Simulation summary

TiOBr (Pmmn) | SevenNet-l3i5 (machine-learned potential) (remark: doubtful: it includes the strain energy of another functional's geometry) | ΔHf -2.18 eV per atom
InAl3C3 (P-6m2) | GGA-PBEsol | ΔHf 0.32 eV per atom
BiSbSe3 (R3m), free-standing 2D crystal, 1 layer thick | DFT-LDA (remark: doubtful: it includes the strain energy of another functional's geometry) | ΔHf -0.25 eV per atom
Ga4AlP5 (Imm2) | GGA-PBE | ΔHf -0.47 eV per atom
Pt2GeSi (Pmma) | GGA-PBEsol | ΔHf -0.53 eV per atom
tetragonal tin(II) oxide, free-standing 2D crystal, 1 layer thick | DFT-LDA | ΔHf -1.38 eV per atom
CdHgZn3S5 (R3m) | PET-OMat-S (machine-learned potential) | ΔHf -0.61 eV per atom
Nb2Br5Cl3 (Cm) | r2SCAN+D3(BJ)-ATM | ΔHf -1.38 eV per atom
byströmite (magnesium antimonate) | r2SCAN meta-GGA | ΔHf -1.95 eV per atom; vs observed: formation enthalpy = -1733 kJ/mol, or -1.996 eV per atom (at 298 K, from the Gibbs energy and entropy)
W2MoSi6 (Fmmm) | r2SCAN meta-GGA (remark: doubtful: it includes the strain energy of another functional's geometry) | ΔHf -0.36 eV per atom
Sb4S3Se3 (Pm), free-standing 2D crystal, 1 layer thick | DFT-LDA | ΔHf -0.17 eV per atom
boron nitride (P-6m2), free-standing 2D crystal, 1 layer thick | rSCAN (remark: doubtful: it includes the strain energy of another functional's geometry) | ΔHf -1.38 eV per atom
LiAg3Se2 (C2/m) | r2SCAN+rVV10 (remark: doubtful: it includes the strain energy of another functional's geometry) | ΔHf -0.37 eV per atom
GaAlAs2 (Cm) | PW91 (remark: doubtful: it includes the strain energy of another functional's geometry) | ΔHf -0.44 eV per atom
VSnO4 (I4_1md) | AM05 | ΔHf -1.99 eV per atom
NbSnS4 (P2/m) | MACE-MPA-0 (machine-learned potential) (remark: doubtful: it includes the strain energy of another functional's geometry) | ΔHf -0.60 eV per atom
Lu3InAl4O12 (R3) | SevenNet-l3i5 (machine-learned potential) | ΔHf -3.05 eV per atom
Ge3Sb2Se2STe3 (Cm) | GGA-PBEsol | ΔHf -0.12 eV per atom
titanium monosilicide (Cmmm) | GGA-PBE (remark: doubtful: it includes the strain energy of another functional's geometry) | ΔHf -0.52 eV per atom; vs observed: TiSi (Pnma): formation enthalpy = -39.2 kcal/mol (298 K)
SbGe2 (P2) | GGA-PBEsol | ΔHf 0.18 eV per atom
Zn4TeSe2S (P-42m) | PET-OMAD-S (machine-learned potential) | ΔHf -0.61 eV per atom
scandium trichloride (R-3), free-standing 2D crystal, 1 layer thick | PBE+D3(BJ) | ΔHf -2.19 eV per atom
Ba2TiSnO6 (Fm-3m) | GGA-PBE | ΔHf -2.62 eV per atom
GeSiO4 (C222_1) | GGA-PBEsol | ΔHf -2.25 eV per atom
MnCoSb4 (P2/m) | MACE-MPA-0 (machine-learned potential) | ΔHf -0.11 eV per atom
Fe6Co5Ni (Cmmm) | r2SCAN+rVV10 (remark: doubtful: it includes the strain energy of another functional's geometry) | ΔHf -0.18 eV per atom
SrCa (P4/mmm) | SCAN (remark: doubtful: it includes the strain energy of another functional's geometry) | ΔHf 0.01 eV per atom
SnGe2Si9 (Cm) | WC (remark: doubtful: it includes the strain energy of another functional's geometry) | ΔHf 0.05 eV per atom
Cd2HfGeO6 (R3) | DFT-LDA (remark: doubtful: it includes the strain energy of another functional's geometry) | ΔHf -2.42 eV per atom
Bi2Sb2Se3Te3 (C2/m) | PBE+D3(BJ) | ΔHf -0.25 eV per atom
Ca2TiNbO6 (P4/mmm) | DFT-LDA (remark: doubtful: it includes the strain energy of another functional's geometry) | ΔHf -3.43 eV per atom
B2NP (P3m1) | PET-OMat-S (machine-learned potential) | ΔHf -0.28 eV per atom